NiCo2Si6 (Fmmm, orthorhombic); MACE-MPA-0 (machine-learned potential); atomic volume: 13.1 Å^3/atom
NbZrC2 (P4/mmm); PBEsol; density: 7.326 g/cm3; mean NN distance: 2.268 Å; lattice parameter a: 3.225 Å; c: 4.535 Å; average distance from the Nb site to its 6 nearest neighbors: 2.276 Å
SnZn3Te4 (P4/mmm), at 2 GPa; PBE; average DOS within approximately ±0.2 eV of the Fermi level: 0.309 states/eV per atom
HfZrO4 (P-4m2), at 12 GPa; AM05; atomic volume: 10.4 Å^3/atom
MgCdZn2O4 (Pm); SevenNet-l3i5 (machine-learned potential) (remark: without LO-TO splitting); highest phonon wavenumber at q = 0 (without LO–TO splitting): 530 cm⁻¹
NbTiO4 (I-4m2, tetragonal), (001) in-plane biaxial strain of +1.2%; PBE; average DOS within approximately ±0.2 eV of the Fermi level: 0.581 states/eV per atom; near-E_F spin polarization: 67.02 %; maximum atom-resolved spin moment: 0.438 μB; strain energy per atom: 2.954 meV per atom; average in-plane stress (σ_xx + σ_yy)/2 (tensile > 0): 3.261 GPa
NbNi3 (Pmmn), -1.2% biaxial strain in the (010) plane; r2SCAN; lattice parameter a: 4.166 Å; lattice parameter b: 5.114 Å; c: 4.456 Å; density: 9.409 g/cm3; mean NN distance: 2.494 Å; minimum first-shell distance around Ni: 2.478 Å [expt.: NbNi3 (Pmmn): a = 4.25, b = 5.11, c = 4.54 Å (diffraction, on the paper's own axes)]
Sn2Ni3Sb2 (C2/m, monoclinic), (100) in-plane biaxial strain of -1%; PBEsol; atomic volume: 17.6 Å^3/atom
L10 MnPt, (110) in-plane biaxial strain of +1%; optB88-vdW (remark: not the ground state); average DOS within approximately ±0.2 eV of the Fermi level: 0.506 states/eV per atom; Fermi-surface average of v_F: 5.320 10⁵ m/s; near-E_F spin polarization: -31.24 %; maximum atom-resolved spin moment: 3.799 μB; strain energy per atom: 2.238 meV per atom; average in-plane stress (σ_xx + σ_yy)/2 (tensile > 0): 2.321 GPa [expt.: unstrained MnPt (P4/mmm): ordered moment 4.3 μB (powder, for Mn, 295 K, neutron diffraction)]
Ga2YBN4 (Pm, monoclinic), using the ScGa2BN4 cell parameters; PBE; mean NN distance: 1.783 Å; average distance from the Y site to its 4 nearest neighbors: 2.183 Å
Na2TaNbO6 (R3); SevenNet-0 (machine-learned potential); elastic stiffness constant C44: 40.50 GPa
δ-Al3Ni2 (P-3m1); EAM (force field); atomic volume: 15.7 Å^3/atom
Zr3HfO8 (Immm, orthorhombic); PBE; lattice parameter a: 6.515 Å; lattice parameter b: 6.920 Å; c: 6.928 Å; density: 6.168 g/cm3; mean NN distance: 2.109 Å
CdPTe3 (C2/m, monoclinic), (001) in-plane biaxial strain of -4.5%; PBE+D3(BJ); average in-plane stress (σ_xx + σ_yy)/2 (tensile > 0): -3.915 GPa
lutetium orthotantalate (P-4m2, tetragonal), at 6 gigapascals; GW (G0W0@PBE) (remark: doubtful: the step to a band edge, which was taken from another method's bands, may not hold here); theoretical minimum direct energy gap: 2.402 eV
CdZn3O4 (Amm2); LDA (remark: doubtful: the gap is so narrow that the bands may be inverted); CBM effective mass: 0.09 m_e
Cr3TiSe6 (R3, rhombohedral); PBEsol; E_f: -0.63 eV per atom
In2Cd2O5 (P-3m1, trigonal), at 4 gigapascals; vdW-DF2 (remark: doubtful: the gap is so narrow that the bands may be crossed or inverted); theoretical energy band gap: 0.14 eV
ZnCuO2 (P3m1, trigonal); PBE; lowest zone-center optical phonon frequency (negative if imaginary): 79.24 cm⁻¹
Si2SSe3 (C2, monoclinic), using the Ge2SSe3 cell parameters; PBEsol; CBM effective mass: 0.50 m_e
Co7Mn (P4/mmm, tetragonal), (001) in-plane biaxial strain of +2.4%; PBEsol; lattice parameter a: 3.551 Å; c: 6.742 Å; density: 9.130 g/cm3; mean NN distance: 2.445 Å; minimum first-shell distance around Co: 2.442 Å; longest center-to-vertex distance in the Co coordination polyhedron: 2.511 Å
GaY2N3 (I4/mmm, tetragonal); r2SCAN; K_0: 162 GPa
cubic gallium monophosphide; PBE (remark: without LO-TO splitting); highest phonon wavenumber at q = 0 (without LO–TO splitting): 351 cm⁻¹ [expt.: highest zone-centre phonon 364.8 cm⁻¹ (far-infrared ellipsometry)]
GeSn2C2 (R3m); PET-OMat-S (machine-learned potential) (remark: doubtful: it includes the strain energy of another functional's geometry); E_f: 0.69 eV per atom